{"compound": "RbTlO", "space_group": "P4/nmm", "method": "PBEsol", "average volume per atom [Å3/atom]": 31}
{"compound": "rutile MoO2", "space_group": "P42/mnm", "method": "PBE", "average volume per atom [Å3/atom]": 12, "experiment": "volume 11.02 Å³/atom (diffraction)"}